* In2Sc3N5 (C2/m, #12), lattice parameters set to Y2Sc3N5 values: PBEsol mean distance to the nearest neighbour 2.268 Å, mean distance from the In site to its 6 nearest neighbours 2.353 Å
* corundum-type In2O3 (R-3c, #167): vdW-DF-C09 (remark: doubtful: it includes the strain energy of another functional's geometry) formation energy -1.83 eV/atom; vs experimental value: formation enthalpy -925.92 kJ/mol (α, 298 K)
* BaSrZr2O6 (P4/mmm): r²SCAN formation energy -3.62 eV/atom
* VSnS4 (Cmmm, #65), 1.5 GPa: PBEsol longest distance from Sn to its first shell of neighbours 2.562 Å, change in volume -1.644 %
* Ti2CN (P4/mmm, #123), +3% (001) biaxial strain, out-of-plane dimension fixed: LDA (VWN) density of states at the Fermi level 0.345 states/eV per atom, mean Fermi velocity 5.669 10⁵ m/s
* Zn2AgBiO4 (Pmc2_1, #26), +4.5% (001) biaxial strain, out-of-plane dimension fixed: PET-OMAD-S (machine-learned potential) energy relative to the unstrained cell 30.37 meV/atom, mean in-plane stress, positive in tension 7.044 GPa
* Mg2CdHgTe4 (Cm, #8), (001)-plane biaxial strain: -0.75%: MACE-MPA-0 (machine-learned potential) energy relative to the unstrained cell 0.581 meV/atom, mean in-plane stress, positive in tension -0.348 GPa
* Mo4S4Se3Te (P3m1), +1.5% biaxial strain in the (0001) plane: PBE+D3(BJ) strain normal to the (0001) plane -0.542 %
* NiPt3Si4 (Pm, #6), (100)-plane biaxial strain: +2%: vdW-DF-C09 density of states within about 0.2 eV of the Fermi level 0.307 states/eV per atom
* hexagonal CrSi2: LDA calculated band gap 0.31 eV; vs experimental value: band gap 0.4 eV (hexagonal C40, quoted from earlier experiments)
* W3MoO12 (I4mm, #107), 3 GPa: PBEsol change in volume -1.710 %
* cubic GeSe: r2SCAN+rVV10 volume 21.9 Å³/atom; vs experimental value: GeSe (Pnma): volume 22.91 Å³/atom (diffraction)
* MoO2 (Fd-3m, #227): rev-vdW-DF2 volume 11.4 Å³/atom; vs experimental value: MoO2 (P21/c): volume 10.83 Å³/atom (diffraction)
* Ge5Sn (I-4m2, #119), uniaxial strain ε = -0.75% along [001]: CHGNet 0.3.0 (machine-learned potential) (remark: doubtful: it relaxed to a cell whose proportions differ from the given one's by over 8%) volume 25.9 Å³/atom
* ZrS2 (P63/mmc): PBE+D2 (remark: doubtful: it includes the strain energy of another functional's geometry) formation energy -1.37 eV/atom; vs experimental value: ZrS2 (P-3m1): formation enthalpy -576.9 kJ/mol (at 298 K)
* γ-Si3N4 (Fd-3m): r²SCAN calculated smallest direct gap 3.912 eV; vs experimental value: band gap 4.8 eV (c (cubic))
* GeBi2STe3, sheet: PBE (remark: doubtful) electron affinity 4.87 eV
* SiGe (Cm, #8): CHGNet 0.3.0 (machine-learned potential) volume 22.1 Å³/atom
* Sn4SSe3 (Pm, #6): rev-vdW-DF2 mean electron effective mass 0.17 m_e
* ZrVC2 (R-3m, #166): SCAN (remark: doubtful: it includes the strain energy of another functional's geometry) formation energy -0.68 eV/atom
* TaSeS (P-6m2, #187): MACE-MPA-0 (machine-learned potential) (remark: doubtful: it includes the strain energy of another functional's geometry) formation energy -0.92 eV/atom
* MoSSe, free-standing 2D crystal: PBEsol ionization energy 5.60 eV
* TiTa2NbC4 (Cm, #8), (010)-plane biaxial strain: +3%: PBE volume 11.5 Å³/atom
* BiIn2GaO6 (R3, #146): PBEsol density 7.978 g/cm³, mean distance to the nearest neighbour 2.075 Å, lattice constant a 5.512 Å, lattice constant c 14.34 Å, mean distance from the Bi site to its 6 nearest neighbours 2.371 Å